Calculated properties

Task: estimate the DFT-r2SCAN result for diamond cubic Sn.
Answer: density of electronic states g(E) within roughly 0.2 eV on either side of the Fermi level 0.028 states/eV per atom

Q: What does DFT-PBEsol give for RuNiGe2 in P21/m (+1.2% biaxial strain in the (001) plane)?
A: The longest Ni–neighbour distance in the first coordination sphere is 2.564 Å and the strain perpendicular to the (001) plane is -1.191 %.

Q: What does r²SCAN+rVV10 give for zirconium palladium sulfide (ZrPdS4) in P2/m, no. 10 ((100) biaxial strain, ε = +1.2%) (remark: without LO-TO splitting)?
A: The highest optical phonon frequency at Γ is 333 1/cm.

Task: estimate the DFT-PBEsol result for iron iridium nickel boride (Fe2IrNi3B6) in Amm2, no. 38.
Answer: ρ_calc 9.164 g/cm³, ⟨dNN⟩ 1.962 Å, cell length a 3.055 Å, b-axis lattice constant 8.777 Å, c-axis length 7.364 Å and mean distance d_avg of the 7 nearest atoms from the Ir site 2.223 Å

Q: What does DFT (LDA) give for lautite (CuAsS) ((001) biaxial strain, ε = -1%)?
A: The calculated energy band gap is 0.00 eV.

Q: What does DFT-PBE give for hafnium nickel silicide (HfNiSi2) in Pmm2, no. 25 (5 GPa)?
A: The density of electronic states g(E) within roughly 0.4 eV on either side of the Fermi level is 0.396 states/eV per atom.

Task: estimate the HSEsol result for ordered Hf0.5Ti0.5O2 in P-4m2, no. 115 (cell parameters taken from HfZrO4).
Answer: calculated Eg^dir 3.647 eV

Q: What does DFT-PBE give for Ga3AlP3Sb in Amm2 (remark: without LO-TO splitting)?
A: The highest optical phonon frequency at Γ is 428 1/cm.

Task: estimate the DFT-PBE result for alpha-LiAlO2 in R-3m (+2.4% uniaxial strain along [1-100], other dimensions held) (remark: without LO-TO splitting).
Answer: highest optical phonon frequency at Γ 689 1/cm

Q: What does DFT-PBEsol give for the Ru-Pt-Ni compound Ru2PtNi in P4/mmm, no. 123?
A: The density of electronic states g(E) within roughly 0.2 eV on either side of the Fermi level is 1.661 states/eV per atom and the average Fermi velocity is 3.034 10⁵ m/s.

Q: What does DFT-PBE give for titanium niobium chloride (TiNbCl6) in Fm-3m, no. 225 (1 GPa)?
A: The atomic volume is 27.8 A^3/atom.

Task: estimate the DFT-r2SCAN result for tin germanide (Sn5Ge7) in C2, no. 5.
Answer: atomic volume 25.0 A^3/atom

Q: What does PET-MAD-S 1.6+D3(BJ) (machine-learned potential) give for Cd2Hg2S3Se in Pmm2, no. 25?
A: The lowest zone-center optical phonon frequency (negative if imaginary) is 18.19 1/cm.

Task: estimate the DFT-PBE result for Y4Sc2InGaN8 in Cm, no. 8.
Answer: calculated energy band gap 0.76 eV

Q: What does DFT-PBEsol give for lanthanum scandium aluminum oxide (LaSc5Al2O12) in Cm, no. 8?
A: The electron band mass is 3.20 m_0.

Task: estimate the SevenNet-l3i5 (machine-learned potential) result for Ti3Co3GeSi2 in P-62m, no. 189.
Answer: lowest zone-center optical phonon frequency (negative if imaginary) 105.6 1/cm

Q: What does DFT-PBEsol give for magnesium vanadium oxide (MgV2O6) in C2/m, no. 12 (-0.8% axial strain in the [100] direction)?
A: The cell length a is 9.799 Å, the b-axis lattice constant is 3.472 Å, the c-axis length is 6.994 Å, the ρ_calc is 3.137 g/cm³, the ⟨dNN⟩ is 1.736 Å and the shortest Mg nearest-neighbour distance is 2.024 Å.
In experiments on MgV2O6 (C2/m), a = 9.28, b = 3.501, c = 6.731 Å (powder, X-ray diffraction, on the paper's own axes).

Q: What does DFT-r2SCAN give for HfCl4 in P2/c (remark: doubtful)?
A: The hole effective mass (harmonic mean over directions) is 1.771 m_0.

Task: estimate the B3LYP result for Ca2VN3 in C2/c (at 2 GPa).
Answer: calculated Eg^dir 3.332 eV

Q: What does PET-OMAD-S (machine-learned potential) give for In6Se7 in P21/m (-2% uniaxial strain along [100])?
A: The E_strained − E_unstrained is 1.422 meV per atom and the uniaxial stress (+ tensile, − compressive) is -0.931 GPa.

Q: What does DFT-PBE give for GeSiN2O in Cc (-1.5% biaxial strain in the (001) plane)?
A: The cell length a is 9.073 Å, the b-axis lattice constant is 5.599 Å, the c-axis length is 5.045 Å, the ρ_calc is 3.751 g/cm³, the ⟨dNN⟩ is 1.702 Å and the shortest O nearest-neighbour distance is 1.634 Å.

Q: What does DFT-HSE06 give for barium zirconium titanium oxide (Ba2ZrTiO6) in P4mm, no. 99?
A: The calculated Eg^dir is 3.958 eV.

Task: estimate the DFT-r2SCAN result for tin oxide (SnO2) in P3121, no. 152.
Answer: atomic volume 16.6 A^3/atom
When SnO2 (P42/mnm) is measured, the volume is 11.91 Å³/atom (diffraction).

Q: What does PBE+U give for Cu5CoSbO6 in Cc, no. 9?
A: The max. atomic spin moment ms is 2.700 μ_B.